Crystal  Symmetry  Functional  Volume per atom [A^3/atom]  measured
orthorhombic ordered CdS0.2Se0.8  Imm2, no. 44  PBE  28.9  -
hexagonal MoTaCN  P-6m2, no. 187  PBEsol  10.5  -
InSbTe3  Cc  PET-OMat-S (machine-learned potential)  38.5  -
ZnAl2S4  Fd-3m  PBE  18.3  volume 17.88 Å³/atom (diffraction)
BiSbSe2Te  R3m  RPBE+D3  30.4  -
cubic perovskite caesium calcium fluoride  -  PW91  19.0  -
orthorhombic ordered HgSe0.25Te0.75  Pmm2, no. 25  Stillinger-Weber (force field)  32.2  -
B2 CoFe  Pm-3m, no. 221  EAM (force field)  11.4  volume 11.66 Å³/atom (diffraction)
tetragonal ordered Si0.25Ge0.75O2  P-4m2, no. 115  rigid-ion Morse (force field)  19.8  -
trigonal Sc2Ge2Se3S2  P-3m1, no. 164  LDA  20.8  -
monoclinic GaAl5PAs2Sb3  Pm, no. 6  LDA  24.7  -
trigonal Al2In2As3N  P3m1, no. 156  PBEsol  22.0  -
rhombohedral In4ScY3O12  R3, no. 146  SevenNet-0 (machine-learned potential)  13.8  -
cubic lanthanum oxide fluoride  F-43m, no. 216  PBE  16.0  LaOF (R-3m): volume 15.96 Å³/atom (diffraction)
trigonal Al3Ga2InN6  P31m, no. 157  LDA  11.3  -
γ-copper monochloride  -  PBE  20.1  volume 19.90 Å³/atom (diffraction)